Formula; Space group; Theory; Result; measured
ordered In0.5Ga0.5S; P63mc, hexagonal; DFT-HSE06; calculated minimum vertical gap between the valence and conduction bands 1.97 eV; -
MgGa2As2Se2S2; P-3m1, trigonal; DFT-HSE06; calculated minimum vertical gap between the valence and conduction bands 0.99 eV; -
NaSnAs; P63mc, hexagonal; r2SCAN+rVV10; calculated minimum vertical gap between the valence and conduction bands 0.87 eV; smallest direct gap 0.76 eV (powder, diffuse reflectance)
BaPb2F6; Immm; DFT-HSE06; "calculated minimum vertical gap between the valence and conduction bands 6.31 eV; calculated SOC-corrected band gap 5.48 eV; crystal density 6.70 g/cc; energy above the convex hull of competing phases 3 meV atom⁻¹"; -